Task: estimate the r2SCAN+rVV10 result for 1T-titanium(IV) selenide (at p = 1.5 GPa).
Answer: cell volume per atom 21.2 Å³/atom
When TiSe2 (P-3m1) at ambient pressure is measured, the volume is 21.80 Å³/atom (diffraction).

Q: What does PET-OMat-S (machine-learned potential) give for C5 Si3 Ti2 (No. 156) (-0.5% axial strain in the [0001] direction)?
A: The cell volume per atom is 11.6 Å³/atom.

Q: What does MACE-MPA-0 (machine-learned potential) give for O6 Sr2 Ti1 Zr1 (No. 99)?
A: The cell volume per atom is 13.8 Å³/atom.

Q: What does DFT (PBEsol) give for Hf1 O6 Sr2 Zr1 (No. 225)?
A: The cell volume per atom is 13.9 Å³/atom.

Task: estimate the optB88-vdW result for Bi2 Ge1 Sb2 Te7 (No. 156) (biaxial ε∥ = -0.8%, (0001) plane).
Answer: cell volume per atom 34.3 Å³/atom

Task: estimate the GFN1-xTB (tight binding) result for C6 Cu1 (No. 191).
Answer: cell volume per atom 9.4 Å³/atom

Q: What does r2SCAN+rVV10 give for Pt1 Ta1 Te4 (No. 10)?
A: The cell volume per atom is 27.7 Å³/atom.

Task: estimate the DFT (r2SCAN) result for Al2 Cu1 (No. 164) (biaxial ε∥ = +1%, (0001) plane).
Answer: cell volume per atom 14.5 Å³/atom
Experimentally, unstrained Al2 Cu1 (I4/mcm) has a volume of 14.96 Å³/atom (diffraction).

Task: estimate the SevenNet-l3i5+D3(BJ) (machine-learned potential) result for As4 La4 O1 Zn1 (No. 215) (biaxial ε∥ = -1.5%, (001) plane).
Answer: cell volume per atom 24.4 Å³/atom

Q: What does PET-MAD-S 1.6 (machine-learned potential) give for In1 O3 Sc1 (No. 161) (biaxial ε∥ = -2.4%, (0001) plane)?
A: The cell volume per atom is 11.9 Å³/atom.

Q: What does DFT (PBEsol) give for Cr1 N2 Ti1 (No. 123) (+3.6% axial strain in the [001] direction)?
A: The cell volume per atom is 9.2 Å³/atom.

Task: estimate the vdW-DF result for Nb1 O4 Ti1 (No. 31).
Answer: cell volume per atom 11.7 Å³/atom

Q: What does DFT (r2SCAN) give for Hf1 S9 Sn2 Sr3 (No. 65)?
A: The cell volume per atom is 24.8 Å³/atom.

Q: What does PET-OMAD-S (machine-learned potential) give for Nb1 O8 Sc1 Sr4 (No. 12) (+0.5% axial strain in the [010] direction)?
A: The cell volume per atom is 14.5 Å³/atom.

Q: What does PET-OMat-S (machine-learned potential) give for Al1 Bi2 O6 Ti1 (No. 123)?
A: The cell volume per atom is 11.8 Å³/atom.

Q: What does DFT (r2SCAN) give for CaSi2 (calcium disilicide) (No. 213)?
A: The cell volume per atom is 21.4 Å³/atom.
In experiments on CaSi2 (P-3m1), the volume is 22.25 Å³/atom (diffraction).

Task: estimate the WC result for C1 Ge1 Si1 (No. 156).
Answer: cell volume per atom 14.0 Å³/atom

Task: estimate the PET-MAD-S 1.6+D3(BJ) (machine-learned potential) result for Cr1 S2 Se2 W1 (No. 156) (biaxial ε∥ = -1%, (0001) plane).
Answer: cell volume per atom 18.2 Å³/atom

Q: What does DFT (PBEsol) give for MgCd2ZnS4 (Pm)?
A: The cell volume per atom is 22.7 Å³/atom.

Q: What does rev-vdW-DF2 give for FeNbO2Se2 (P2/m) (spins alternating (010) planes)?
A: The cell volume per atom is 16.6 Å³/atom.

Q: What does SevenNet-l3i5 (machine-learned potential) give for Co1 Fe1 Ni1 (No. 44)?
A: The cell volume per atom is 10.9 Å³/atom.

Task: estimate the PET-OMAD-S (machine-learned potential) result for Mg7Al (P-6m2).
Answer: cell volume per atom 21.5 Å³/atom

Task: estimate the PET-OMat-S (machine-learned potential) result for As6 Ga1 In6 N1 (No. 160).
Answer: cell volume per atom 27.2 Å³/atom

Task: estimate the DFT (PBE) result for Cd2 Se1 Te2 Zn1 (No. 44).
Answer: cell volume per atom 32.4 Å³/atom